compound & symmetry & system & experimental value & theory & result \\
\hline
PbSe (lead monoselenide) & I4/mmm & pressurized to 2 GPa & PbSe (cubic, Fm-3m) at ambient pressure: band gap = 0.28 eV (298 K) & HSEsol & calculated bandgap 0.65 eV \\
B₂PSb & R3m & +3% isotropic strain within the (0001) plane & - & HSE06 hybrid DFT & calculated minimum direct energy gap 1.752 eV \\
Rb2ThCl4IBr & Cm & - & - & DD-PBE0 & calculated bandgap 7.13 eV \\
Na₂TiTeO₆ & R3̄ & - & - & HSE06 hybrid DFT & calculated minimum direct energy gap 3.817 eV \\
MgZn3S2Se2 & R3m & - & - & r2SCAN meta-GGA & εs 8.5 \\
YAlO₃ (yttrium monoaluminate) & Pnma & ε_[100] = +1.2%, uniaxial & unstrained YAlO3 (P63/mmc): volume = 12.34 Å³/atom (diffraction) & r²SCAN+D3(BJ) & atomic volume 10.1 A^3/atom \\
HfZrN2O & I4mm & +1% uniaxial strain along [110] & - & BEEF-vdW & strain energy Es 1.156 meV/atom; tension-positive uniaxial stress 2.228 GPa \\
MgGeAsP & I2₁2₁2₁ & - & - & DFT-LDA & atomic volume 22.7 A^3/atom \\